Computed values

Crystal, Space group, System, Functional, Remark, Result, expt.
Au₆Ca₂Sb, -, "(10-10) film, about 11 Å thick (on the ordered crystal's own axes), with Pt for the outermost Au", rMS-RPBEl, -, density of states within about 0.2 eV of the Fermi energy 0.354 states/eV per atom, -
cubic SnPd₂Mn, "Fm3̄m, no. 225", -, r²SCAN+rVV10, -, density of states within about 0.2 eV of the Fermi energy 0.373 states/eV per atom; mean Fermi velocity ⟨vF⟩ 8.411 10⁵ m/s; spin polarisation near the Fermi level -9.72 %; maximum local spin moment 4.269 μ_B, "ordered moment = 4.23 μB (for Mn, magnetic and neutron diffraction study)"
tetragonal MnSc₂Ge₂, "P4/mbm, no. 127", "(100) face, 6.5 Å film", r²SCAN+rVV10, not the ground state, density of states within about 0.2 eV of the Fermi energy 0.654 states/eV per atom; maximum local spin moment 4.208 μ_B, -
tetragonal Ir₄Cr, "I4/m, no. 87", -, LDA+SOC, -, density of states within about 0.2 eV of the Fermi energy 0.971 states/eV per atom, -
LaNiCu2, P-1, "(110) surface, 12.1 Å film", r2SCAN, -, density of states within about 0.2 eV of the Fermi energy 0.473 states/eV per atom, -
monoclinic Si₂CGe, "C2/m, no. 12", "(010) face, 8.8 Å film", MVS, -, density of states within about 0.2 eV of the Fermi energy 0.243 states/eV per atom, -
Pt3In, P63/mmc, "(0001) surface, 6.9 Å film", r²SCAN+rVV10, doubtful, density of states within about 0.2 eV of the Fermi energy 0.986 states/eV per atom, -
tetragonal Ag₃Te₂, "P4̄2₁m, no. 113", "(001) face, 5.1 Å film", r2SCAN, -, density of states within about 0.2 eV of the Fermi energy 1.040 states/eV per atom, -
orthorhombic Pd₃PtMg₂, "Cmmm, no. 65", "(010) face, 18.2 Å film", PBEsol, -, density of states within about 0.2 eV of the Fermi energy 0.547 states/eV per atom, -
orthorhombic MoV₃, "Cmcm, no. 63", "(010) face, 8.4 Å film", HSE06, -, density of states within about 0.2 eV of the Fermi energy 0.939 states/eV per atom, -
tetragonal Ru₂CaAs₂, "I4/mmm, no. 139", "(100) face, 8.3 Å film", HSE06, -, density of states within about 0.2 eV of the Fermi energy 0.290 states/eV per atom, -
NiSrSi₂, -, "(11-20) film, about 10 Å thick (on the ordered crystal's own axes)", vdW-DF2, doubtful, density of states within about 0.2 eV of the Fermi energy 0.485 states/eV per atom, -
Fe3Al4, I4/mmm, -, HSE06, -, density of states within about 0.2 eV of the Fermi energy 0.294 states/eV per atom; spin polarisation near the Fermi level -27.85 %; maximum local spin moment 2.662 μ_B, -
cubic HgTb, "Pm3̄m, no. 221", -, PBEsol, -, density of states within about 0.2 eV of the Fermi energy 5.374 states/eV per atom; mean Fermi velocity ⟨vF⟩ 0.815 10⁵ m/s; spin polarisation near the Fermi level -73.89 %; maximum local spin moment 5.813 μ_B, -
Ni3In4, C2/m, -, vdW-DF3-opt2, -, density of states within about 0.2 eV of the Fermi energy 0.533 states/eV per atom, -
MnP-type VS, -, "(110) face, 8.3 Å film", HSE06, -, density of states within about 0.2 eV of the Fermi energy 0.432 states/eV per atom, -
monoclinic TiHf₂C₂, "C2/m, no. 12", -, r²SCAN+rVV10, -, density of states within about 0.2 eV of the Fermi energy 0.342 states/eV per atom, -
hexagonal Al₃Ga₂PdMg₃, "P6̄2m, no. 189", "(101̄0) face, 5.9 Å film", PBEsol, -, density of states within about 0.2 eV of the Fermi energy 0.413 states/eV per atom, -
tetragonal PtPdCaGe₂, "I4̄m2, no. 119", "(100) face, 6.4 Å film", r2SCAN, -, density of states within about 0.2 eV of the Fermi energy 0.378 states/eV per atom, -
Cr₈Mo, -, "(101) film, about 8 Å thick ({310} on the underlying cubic axes)", PBEsol, -, density of states within about 0.2 eV of the Fermi energy 1.073 states/eV per atom, -
monoclinic NiRh₃B₂, "C2/m, no. 12", "(100) face, 10.9 Å film", r²SCAN+rVV10, -, density of states within about 0.2 eV of the Fermi energy 0.835 states/eV per atom, -
hexagonal AmCl₃, "P6₃/m, no. 176", -, PBEsol+SOC, doubtful, density of states within about 0.2 eV of the Fermi energy 1.645 states/eV per atom, -
rhombohedral Al₄Cu₂Fe, "R3̄m, no. 166", "(0001) face, 19.7 Å film", PBEsol, -, density of states within about 0.2 eV of the Fermi energy 0.440 states/eV per atom; spin polarisation near the Fermi level 18.27 %; maximum local spin moment 0.588 μ_B, -
orthorhombic Ga₂Zn₂Cu₇, "Imm2, no. 44", "(010) face, 5.4 Å film", HSE06, doubtful, density of states within about 0.2 eV of the Fermi energy 0.344 states/eV per atom, -
rhombohedral Al₄NiPtRu₂, "R3̄m, no. 166", "(112̄0) face, 4.2 Å film", r²SCAN+rVV10, -, density of states within about 0.2 eV of the Fermi energy 0.643 states/eV per atom, -
rock-salt ScSe, Fm-3m, "(110) surface, 21.0 Å film", BEEF-vdW, -, density of states within about 0.2 eV of the Fermi energy 0.700 states/eV per atom, -
tetragonal Cu₇Ag, "P4/mmm, no. 123", "(110) face, 7.4 Å film", r2SCAN, doubtful, density of states within about 0.2 eV of the Fermi energy 0.376 states/eV per atom, -
Pd5Au2Zn2, C2/m, -, PBEsol, -, "density of states within about 0.2 eV of the Fermi energy 0.455 states/eV per atom; Voigt–Reuss–Hill shear modulus 52.14 GPa; aggregate Young's modulus Y (VRH) 142.4 GPa; Poisson's ratio νH in the Hill approximation 0.366; longitudinal sound velocity vl (polycrystalline) 4.322 km/s; speed of sound (shear waves, polycrystal) 1.988 km/s", -
orthorhombic Au₃SbBi₂, "Cmcm, no. 63", "(100) face, 13.6 Å film", PBEsol, -, density of states within about 0.2 eV of the Fermi energy 0.435 states/eV per atom, -
BaZnAl3, I-4m2, -, LDA, -, density of states within about 0.2 eV of the Fermi energy 0.356 states/eV per atom, -
RhPtLaGe₂, -, "(100) film, about 8 Å thick (on the ordered crystal's own axes), with Ru for the outermost Pt", optB88-vdW, -, density of states within about 0.2 eV of the Fermi energy 0.516 states/eV per atom, -
tetragonal Mg₂BaSi₂, "I4/mmm, no. 139", -, LDA, -, density of states within about 0.2 eV of the Fermi energy 0.306 states/eV per atom, -